{"compound": "YNbP₂", "space_group": "R3̄m", "method": "r²SCAN+SOC", "electronic density of states near the Fermi level (within about 0.2 eV) [states/eV per atom]": 0.365, "mean carrier speed at the Fermi energy [10⁵ m/s]": 4.590}
{"compound": "rutile IrO₂", "system": "under uniaxial strain of +2% in the [100] direction, other dimensions fixed", "method": "GGA-PBEsol", "electronic density of states near the Fermi level (within about 0.2 eV) [states/eV per atom]": 0.492, "Drude plasma energy ħω_p averaged over directions [eV]": 3.875, "⟨ρλ⟩ (orientational average) [10⁻¹⁶ Ω m²]": 11.98, "strain energy per atom [meV per atom]": 4.356, "σ (uniaxial, tension positive) [GPa]": 6.510}
{"compound": "Bi₂Sn₃P₆", "space_group": "R3m", "method": "SevenNet-l3i5 (machine-learned potential)", "remark": "without LO-TO splitting", "highest Γ-point phonon frequency [cm⁻¹]": 213}
{"compound": "Ba₂LaRuO₆", "space_group": "R3̄", "system": "ε_[0001] = +2%, uniaxial", "method": "B1WC", "remark": "not the ground state", "largest atomic spin magnetic moment [μB]": 2.104, "lab value": "unstrained Ba2LaRuO6 (P-1): ordered moment = 1.96 μB (powder, for Ru, neutron diffraction)"}
{"compound": "Lu₂TeH₄", "space_group": "R3̄m", "method": "r2SCAN meta-GGA", "formation energy per atom [eV per atom]": -0.88}
{"compound": "ordered AlAs₀.₅Sb₀.₅", "space_group": "P4̄m2", "system": "(001) biaxial strain, ε = -1.2%", "method": "HSE06 hybrid DFT", "computed lowest direct band-gap energy E_dir [eV]": 1.359, "strain energy per atom [meV per atom]": 2.280, "mean in-plane normal stress in the tension-positive convention [GPa]": -1.285}
{"compound": "RuAl", "space_group": "Cmme", "method": "PET-OMAD-S (machine-learned potential)", "V/N [Å^3/atom]": 13.6, "lab value": "RuAl (Pm-3m): volume = 13.39 Å³/atom (diffraction)"}
{"compound": "RbAgAlF₆", "space_group": "C2", "method": "GGA-PBEsol", "remark": "without LO-TO splitting", "highest Γ-point phonon frequency [cm⁻¹]": 603}